CPbSiSn (No. 156)
functional: MS2
calculated energy gap: 0.00 eV

Y2O3 (P6/mmm), started as P321
functional: HSE06@PBE
calculated minimum direct band gap: 3.963 eV
observed: Y2O3 (cubic, Ia-3): band gap = 5.6 eV

SrZrO<sub>3</sub> (SZO) (No. 74), under biaxial strain of -1.6% in the (001) plane
functional: PBE
E(ε) − E(0): 6.546 meV/atom
⟨σ<sub>∥</sub>⟩ (tension positive): -4.585 GPa

ScGa<sub>2</sub>AlN<sub>4</sub> (scandium gallium aluminum nitride) (No. 156), under biaxial strain of +3.6% in the (0001) plane
functional: PET-OMat-S (machine-learned potential)
volume: 12.8 Å^3/atom

AsGaInP (No. 156)
functional: GFN1-xTB (tight binding)
lowest ω<sub>opt</sub>(Γ) (< 0 if imaginary): 38.81 cm^-1

SnSi3O8 (Cmmm), +2.25% shear strain between [010] and [001]
functional: GLLB-SC
calculated minimum direct band gap: 6.146 eV

MgZn2O3 (P3m1)
functional: PBEsol
volume: 11.8 Å^3/atom

CdHgO2 (P4/mmm)
functional: SevenNet-l3i5 (machine-learned potential)
volume: 14.4 Å^3/atom
observed: CdHgO2 (C2/m): volume = 15.04 Å³/atom (diffraction)

Co-Ni-Cu compound CoNi<sub>2</sub>Cu (No. 119)
functional: MS2
near-Fermi-level density of states (DOS, window half-width ≈ 0.2 eV): 0.736 states/eV per atom
mean carrier speed at the Fermi energy: 3.332 10⁵ m/s
spin polarization near the Fermi level: -54.83 %
largest local spin magnetic moment μ<sub>spin</sub>: 1.910 μ_B

fluorite PrO2 (Fm-3m), at 12 GPa
functional: HSE03
largest local spin magnetic moment μ<sub>spin</sub>: 1.218 μ_B
observed: PrO2 (Fm-3m) at ambient pressure: ordered moment = 0.6 μB (for Pr, low temperature, approximate value)

Ga<sub>2</sub>Ge<sub>2</sub>Te<sub>5</sub> (No. 160), under biaxial strain of -0.75% in the (0001) plane
functional: rev-vdW-DF2
calculated energy gap: 0.00 eV

Ti3AlC2 (P63/mmc), +3% uniaxial strain along [0001]
functional: r2SCAN
near-Fermi-level density of states (DOS, window half-width ≈ 0.4 eV): 0.310 states/eV per atom